Calculated properties

crystal & space group & measured & functional & atomic volume [Å^3/atom] \\
\hline
RbNiBr3 & P63/mmc & volume 28.40 Å³/atom (diffraction) & r2SCAN+U+rVV10 & 28.4 \\
Rb2KAlF6 & P-3m1 & - & HSE06 & 21.3 \\
Mg$_{4}$AlSbTe$_{4}$ & R3m, No. 160 & - & r2SCAN & 32.9 \\
ScCoSb & Pnma & - & r2SCAN & 18.0 \\